Simulation summary

1. rock-salt MnN in Fm-3m: PBEsol+DMFT at 600 K magnetic-ion character at the poorer band edge in DMFT, set to 0 if gapless or if a wide band determines the gap 0.00 %, site-averaged persistent magnetic moment μ_Mn in DMFT 3.71 Bohr magnetons
2. ScCoAl in Cmcm: DFT (r2SCAN) bulk modulus B 113 GPa
3. lithium metaborate in P21/c: DFT (r2SCAN) theoretical density 2.24 g cm⁻³, formation energy with respect to competing phases 16 meV/atom, energy of cohesion 5.91 eV/atom; vs expt.: density 2.18 g/cm³
4. cubic germanium selenide: DFT (r2SCAN) volume per atom 22.2 A^3/atom; vs expt.: GeSe (Pnma): volume 22.57 Å³/atom (diffraction)
5. Na3AlTe3 in P21/c: r2SCAN+rVV10 formation enthalpy -0.96 eV/atom
6. KZnAsO4 in I-4: DFT (r2SCAN) magnetic moment per atom 0.00 μB per atom
7. NiIn5 in Pmma, (211) surface, no spin: DFT (r2SCAN) surface energy γ 0.53 J/m^2
8. BaVSi2O7 in I4/m: r2SCAN+U maximum local moment m_max 0.70 Bohr magnetons, spontaneous magnetization 0.00 T, energy of the lowest non-ferromagnetic order relative to the ferromagnetic state -2 meV per magnetic atom